Simulation summary

compound  symmetry  system  theory  remark  result  expt.
In2PbP2  Cmcm  -  PBEsol  -  density 6.803 g/cm³; mean distance to the nearest neighbour 2.572 Å; lattice constant a 3.251 Å; lattice constant b 13.38 Å; lattice constant c 11.19 Å; mean distance from the In site to its 2 nearest neighbours 2.744 Å  -
ScY  P-6m2, no. 187  biaxial ε<sub>∥</sub> = -1.2%, (0001) plane  PBEsol  -  strain normal to the (0001) plane 0.710 %  -
Sn<sub>4</sub>SiGeP<sub>8</sub>  Pm, no. 6  -  r²SCAN  -  density 3.787 g/cm³; mean distance to the nearest neighbour 2.375 Å; lattice constant a 10.22 Å; lattice constant b 3.903 Å; lattice constant c 10.33 Å; β of the conventional cell 118.8 °  -
Gd<sub>2</sub>LiGe<sub>2</sub>Si  Pnnm, no. 58  -  PBE+U  -  lattice constant a 10.63 Å; lattice constant b 11.19 Å; lattice constant c 4.244 Å  -
NiCo<sub>2</sub>Fe<sub>2</sub>  R3m, no. 160  -  MACE-MPA-0 (machine-learned potential)  -  shear modulus (Hill average) 47.61 GPa; Young's modulus (Hill average) 129.8 GPa; elastic constant C11 270.4 GPa; elastic constant C12 109.3 GPa; elastic constant C13 83.51 GPa; elastic constant C33 330.1 GPa  -
Pb2SnZr3O9  P4/mmm  -  PBEsol  -  density 7.435 g/cm³; mean distance to the nearest neighbour 2.238 Å; lattice constant a 4.137 Å; lattice constant c 12.41 Å; mean distance from the Zr site to its 6 nearest neighbours 2.068 Å  -
HfZrS4  C2/m  -  PBE+D3(BJ)  -  hole mass (harmonic mean over directions) 0.640 m_e  -
Mo<sub>2</sub>TaN<sub>3</sub>  P-3m1, no. 164  biaxial ε<sub>∥</sub> = -0.75%, (10-10) plane  PET-OMat-S (machine-learned potential)  -  energy relative to the unstrained cell 2.371 meV/atom; mean in-plane stress, positive in tension -4.981 GPa  -
AgK<sub>5</sub>S<sub>3</sub>  P-62m, no. 189  biaxial ε<sub>∥</sub> = -3%, (0001) plane  PBEsol  -  energy relative to the unstrained cell 12.60 meV/atom; mean in-plane stress, positive in tension -2.233 GPa  -
ordered Nb<sub>0.5</sub>Ta<sub>0.5</sub>Si  Pmm2, no. 25  uniaxial strain ∥ [001]: -3%  PBEsol  -  lattice constant a 3.278 Å; lattice constant b 3.994 Å; lattice constant c 4.712 Å; density 8.886 g/cm³; mean distance to the nearest neighbour 2.645 Å; shortest distance from Ta to its first shell of neighbours 2.644 Å  -
AgSrAs  P6<sub>3</sub>/mmc, no. 194  uniaxial strain ∥ [1-100]: -1.2%  WC  -  calculated band gap 0.00 eV  -
Co<sub>2</sub>Ir  P-3m1, no. 164  biaxial ε<sub>∥</sub> = +1.6%, (0001) plane  LDA  -  density of states within about 0.2 eV of the Fermi level 1.044 states/eV per atom; spin polarisation near the Fermi level -15.43 %; largest spin moment on one atom 1.588 μB  -
zinc-blende boron phosphide  F-43m, no. 216  biaxially strained by +3% in the (001) plane, cell otherwise fixed  B3LYP  -  calculated smallest direct gap 4.518 eV  BP (F-43m): smallest direct gap = 4.25 eV (film, photo- and electroreflectance)
B2PSb  R3m  at 8 GPa  PBEsol  without LO-TO splitting  top optical phonon 813 cm-1  -
Zr4CN2  I4/mmm  +1% uniaxial strain along [110]  PBEsol  -  volume 13.9 Å³/atom  -
SnSrS<sub>2</sub>  P2<sub>1</sub>/c, no. 14  fixed BaSnS<sub>2</sub> cell  PBE  -  hole mass (harmonic mean over directions) 0.276 m_e  -
NiPtFeMn  Pmmm, no. 47  -  LDA  doubtful  energy of formation -0.05 eV/atom  -
W<sub>3</sub>TaSi<sub>8</sub>  Pmmm, no. 47  biaxial ε<sub>∥</sub> = +1%, (001) plane  PBE  -  lattice constant a 3.272 Å; lattice constant b 6.554 Å; lattice constant c 7.923 Å; density 9.354 g/cm³; mean distance to the nearest neighbour 2.630 Å; shortest distance from W to its first shell of neighbours 2.637 Å  -
ordered CoGe<sub>0.25</sub>Si<sub>0.75</sub>  P2<sub>1</sub>, no. 4  [100]–[010] shear strain: +2.25%  SevenNet-l3i5 (machine-learned potential)  -  energy relative to the unstrained cell 1.579 meV/atom; shear stress 1.988 GPa  -
TiTaAlC  P-3m1  P-3m1 order with 17% unlike pairs  PBE  -  density of states within about 0.4 eV of the Fermi level 0.342 states/eV per atom  -
Al<sub>2</sub>ScInO<sub>6</sub>  P2<sub>1</sub>/c, no. 14  -  PBE  -  lowest optical phonon at the zone centre (negative if imaginary) -79.21 cm⁻¹  -
Cu<sub>5</sub>Ca  P6/mmm, no. 191  biaxially strained by +1.5% in the (0001) plane, cell otherwise fixed  r²SCAN  -  mean distance to the nearest neighbour 2.568 Å; shortest distance from Ca to its first shell of neighbours 2.971 Å; longest distance from Ca to its first shell of neighbours 3.256 Å  -
ordered Cd<sub>0.5</sub>Zn<sub>0.5</sub>Te  P-4m2, no. 115  biaxial ε<sub>∥</sub> = -2%, (001) plane  PBE  without LO-TO splitting  top optical phonon 169 cm-1  -
NiCo<sub>2</sub>Fe  C2/m, no. 12  -  LDA  -  density of states within about 0.2 eV of the Fermi level 1.118 states/eV per atom; mean Fermi velocity 2.561 10⁵ m/s; spin polarisation near the Fermi level -68.87 %; largest spin moment on one atom 2.602 μB  -
ordered Ga<sub>0.4</sub>Al<sub>0.6</sub>As  I-4m2, no. 119  -  HSE06  -  calculated band gap 1.82 eV  -
MoNi  P4/mmm, no. 123  fixed NiCu cell  PBEsol  -  calculated band gap 0.00 eV  -
C14 Cr<sub>2</sub>Ta  -  pressure: 10 GPa  SevenNet-l3i5 (machine-learned potential)  -  volume 13.4 Å³/atom  Cr2Ta (P63/mmc) at ambient pressure: volume = 14.11 Å³/atom (diffraction)
ordered Hf<sub>0.75</sub>Zr<sub>0.25</sub>O<sub>2</sub>  P-4m2, no. 115  fixed Hf<sub>3</sub>TiO<sub>8</sub> cell  PBEsol  -  mean distance to the nearest neighbour 2.059 Å; mean distance from the Zr site to its 4 nearest neighbours 2.063 Å  -
Sn<sub>4</sub>Pb<sub>4</sub>CuAu  C2, no. 5  biaxial ε<sub>∥</sub> = +2%, (001) plane  PET-OMat-S (machine-learned potential)  -  energy relative to the unstrained cell 3.828 meV/atom; mean in-plane stress, positive in tension 1.069 GPa  -
ordered Sn<sub>0.25</sub>Si<sub>0.75</sub>  P3m1, no. 156  pressure: 3 GPa  r²SCAN  -  density of states within about 0.4 eV of the Fermi level 0.140 states/eV per atom  -
hexagonal La2O3  P-3m1  -3% biaxial strain in the (11-20) plane  r²SCAN  -  mean electronic relative permittivity 4.556; long-wavelength refractive index (mean over directions) 2.135  unstrained La2O3 (P-3m1): electronic permittivity = 4 (refractive index squared), refractive index = 2.03 (at 589 nm)
SnCsCl<sub>2</sub>Br perovskite  P4/mmm, no. 123  biaxial ε<sub>∥</sub> = +1%, (001) plane  PET-OMAD-S (machine-learned potential)  -  volume 35.6 Å³/atom  -